First-principles data

formula, space group, system, experimental value, functional, remark, result
Ta4CoNiAl6, P2/m, -, -, DFT-PBEsol, -, atomic volume 14 Å3/atom
ZrSn2Se6, P-31m, "sheet, 1 layer", -, HSE06+BSE, -, binding energy of the first direct exciton 0.456 eV; lowest optically allowed excitonic transition energy 0.932 eV
SnBaS3, #62, "(010) surface, 3.9-Å-thick slab", -, DFT-HSE06, -, VBM depth below vacuum 7.1 eV
Na4Cd4AsP3, P-43m, -, -, DFT-HSE06, -, effective mass of electrons 0.05 m₀
D011 Al3Ni, -, "gallium on the nickel site (Ga_Ni), 1/8 substitution", -, HSE03+SOC, -, electronic density of states near the Fermi level (within about 0.4 eV) 0.226 states/eV per atom
ZnRh2B, #63, -, -, DFT-r2SCAN, -, atomic volume 12 Å3/atom
two-layer pseudowollastonite (CaSiO3), -, "iron on the silicon site (Fe_Si) (site 1 of 2), 1/6 substitution", -, r2SCAN+rVV10, -, M_tot per cell 4 μB; maximum local spin moment 2.935 μB
Na4C4P3N, Fmm2, -, -, DFT-r2SCAN, doubtful, m_h* (harmonic average over directions) 1.601 m₀
Ni7V, #38, -, -, HSE03, -, electronic density of states near the Fermi level (within about 0.4 eV) 0.954 states/eV per atom
rutile VO2, -, "(100) surface, 9.1-Å-thick slab", VO2 (P21/c): work function 4.81 eV, DFT-PBEsol, -, WF 5.7 eV
Ga2Ag2Mg2Ba, #166, "(10-11) surface, 11.6-Å-thick slab", -, DFT-HSE06, doubtful: it includes the strain energy of another functional's geometry, surface energy σ 0.9 J m⁻²
AlZn2AgLa4, #166, "(10-10) surface, 4.6-Å-thick slab", -, DFT-r2SCAN, -, WF 2.8 eV
AgPtO2, #12, "(110) surface, 8.8-Å-thick slab", -, mBEEF, -, electron affinity 5.8 eV
LiAu2PO4, #82, -, -, r2SCAN+D4, -, formation energy -1.4 eV per atom
Ti2RuSi2, P4/mbm, -, -, DFT-PBEsol, -, formation energy -0.8 eV per atom
AgAuLa2Mg4, #38, "(110) surface, 4.0-Å-thick slab", -, WC, doubtful, electronic density of states near the Fermi level (within about 0.2 eV) 0.839 states/eV per atom
D019 WIr3, P63/mmc, -, volume 14.35 Å³/atom (diffraction), r2SCAN+D3(BJ)-ATM, -, atomic volume 14 Å3/atom
cubic NbBaO3, -, "silicon on the niobium site (Si_Nb), 1/7 substitution", -, DFT-r2SCAN, -, electronic density of states near the Fermi level (within about 0.4 eV) 0.242 states/eV per atom
CdZn5Mg3Se9, #157, -, -, DFT-PBEsol, -, atomic volume 24 Å3/atom
Mn2Fe3Al4, P-3m1, -, -, PBEsol+DMFT, -, maximum PM-phase persistent d-shell moment 1.862 μB; largest instantaneous d-shell magnetic moment 2.510 μB; QP mass enhancement 3.395
ordered ZnS0.6Se0.4, #44, "(100) surface, 7.7-Å-thick slab", -, DFT-r2SCAN, -, surface energy σ 0.5 J m⁻²
AuScO3, #65, "neutral gold vacancy defect (Vac_Au) (site 2 of 2), calculated in a cell of 30 atoms", -, DFT-r2SCAN, -, average outward breathing displacement of the defect's nearest neighbours -0.234 Å; largest host-atom relaxation distance 0.706 Å
GaBNP, -, "indium on the gallium site (In_Ga) in a sheet, 1/8 substitution", -, DFT (LDA), doubtful: it includes the strain energy of another functional's geometry, energy of substitution 1.0 eV
Ti3C2O, #12, "molybdenum on the titanium site (Mo_Ti) (site 1 of 2), 1/18 substitution", -, DFT-PBEsol, -, energy of substitution 2.1 eV
Bi2Sb2STe5, -, "neutral Sb-on-Te antisite (site 1 of 5) in a sheet, 20-atom cell, from the pure elements", -, DFT-r2SCAN, -, formation enthalpy 1.1 eV
β-As2Te3, #166, "lutetium on the tellurium site (Lu_Te) (3-fold site), 1/21 substitution", undoped As2Te3 (C2/m): band gap 1.0 eV (298 K), HSE06+D3(BJ), -, theoretical largest spacing between adjacent energy levels near the Fermi level 0.710 eV; theoretical gap between the highest occupied and lowest unoccupied levels 0.000 eV
GaCu2Y2, #15, "(010) surface, 5.4-Å-thick slab", -, DFT-PBEsol, -, WF 3.3 eV
Pb4MgS4Se, #12, "(100) surface, 11.8-Å-thick slab", -, DFT-PBEsol, -, electron affinity 3.2 eV
Al2Ga2Rh3, #166, "zinc on the aluminum site (Zn_Al), 1/8 substitution", -, DFT-r2SCAN, -, electronic density of states near the Fermi level (within about 0.4 eV) 0.406 states/eV per atom
SnAu3Mg2Sr3, #38, -, -, DFT-HSE06, doubtful: it includes the strain energy of another functional's geometry, formation energy -0.6 eV per atom
Zr4NiCu, I422, -, -, DFT-r2SCAN, -, formation energy -0.2 eV per atom
Mo2TiHfN2, #6, "neutral antisite molybdenum on the hafnium sublattice (Mo_Hf), pure-element reservoirs, 24-atom supercell", -, DFT-PBEsol, -, formation enthalpy 1.5 eV